First-principles data

Compound & Space group & System & experiment & Theory & Remark & Result \\
\hline
aluminum & Fm$\bar{3}$m, No. 225 & - & - & WC & - & density of states within about 0.2 eV of the Fermi energy 0.384 states/eV per atom; average band velocity magnitude at E$_F$ 14.94 10⁵ m/s \\
hexagonal close-packed tin & - & under 4.5 GPa & - & PBE & - & density of states within about 0.2 eV of the Fermi energy 0.490 states/eV per atom \\
B1 germanium carbide & - & - & - & GFN1-xTB (tight binding) & - & density of states within about 0.2 eV of the Fermi energy 0.469 states/eV per atom; average band velocity magnitude at E$_F$ 5.413 10⁵ m/s; ΔE relative to Cm 888.2 meV atom⁻¹ \\
PtCdS$_2$ & P4/mmm, No. 123 & - & - & PBEsol & - & density of states within about 0.2 eV of the Fermi energy 0.318 states/eV per atom; average band velocity magnitude at E$_F$ 8.842 10⁵ m/s; polycrystalline shear modulus in the Voigt-Reuss-Hill approximation 39.57 GPa; E$_{VRH}$ 107.1 GPa; elastic constant C$_{11}$ 184.7 GPa; elastic constant C$_{12}$ 135.2 GPa \\
V$_4$NbC$_5$ & I4/mmm, No. 139 & - & - & PBE & - & density of states within about 0.2 eV of the Fermi energy 0.564 states/eV per atom \\
TiTaRuCu & P4mm, No. 99 & - & - & r2SCAN & - & density of states within about 0.2 eV of the Fermi energy 0.563 states/eV per atom; average band velocity magnitude at E$_F$ 2.744 10⁵ m/s \\
B2 W$_{0.5}$Mo$_{0.5}$ & - & starting from the P4/mmm structure & - & PBE & - & density of states within about 0.2 eV of the Fermi energy 0.521 states/eV per atom \\
rock-salt CrN & Fm-3m & - & ordered moment = 2.4 μB (for Cr, in the orthorhombic phase below the Néel point, by neutron diffraction) & WC & not the ground state & density of states within about 0.2 eV of the Fermi energy 1.194 states/eV per atom; average band velocity magnitude at E$_F$ 2.421 10⁵ m/s; spin polarization near E$_F$ 58.32 %; highest spin magnetic moment among all atomic sites 1.811 μ_B \\